Simulation summary

La₄Te₂SeS in P2/m, monoclinic by DFT-PBEsol → bulk modulus 70 GPa
Ni₂Cu₂PdSc in Imm2, orthorhombic by PET-OMat-S (machine-learned potential) → bulk modulus 148 GPa
AlKTe₂ in C2/c, monoclinic by DFT-PBEsol → bulk modulus 14 GPa
HgZn₃S₂Se₂ in C2, monoclinic by DFT-PBEsol → bulk modulus 67 GPa
RuNi8 in I4/mmm by DFT-r2SCAN → bulk modulus 220 GPa
Cu₄Ge₂S₂TeSe₃ in P1, triclinic by PET-OMat-S (machine-learned potential) → bulk modulus 61 GPa
Hg₃STe₂ in C2, monoclinic by MACE-MPA-0 (machine-learned potential) → bulk modulus 16 GPa
GaIn₄Mg₄ in Cm, monoclinic by MACE-MPA-0 (machine-learned potential) → bulk modulus 39 GPa
CoRhIrTa in P1̄, triclinic by DFT-PBEsol → bulk modulus 305 GPa
Sc₅SiSe₃S in Cm, monoclinic by DFT-r2SCAN → bulk modulus 87 GPa
Pt₂FeW in P4/mmm, tetragonal by EAM (force field) → bulk modulus 197 GPa
CdMg₂CaTe₂Se₂ in I4/mmm, tetragonal by DFT-PBEsol → bulk modulus 54 GPa
Ga₁₂TeSe₅S₄ in P2/m, monoclinic by MACE-MPA-0 (machine-learned potential) → bulk modulus 41 GPa
bromine(I) chloride in Cmcm, orthorhombic by PET-MAD-S 1.6+D3(BJ) (machine-learned potential) → bulk modulus 12 GPa
BaLi₂SiSSe₃ in Cm, monoclinic by DFT-PBEsol → bulk modulus 39 GPa
oP10-iron tetraboride by SevenNet-0 (machine-learned potential) → bulk modulus 200 GPa; vs measured: bulk modulus 252 GPa (orthorhombic Pnnm, 300 K, single crystal X-ray diffraction in diamond anvil cell)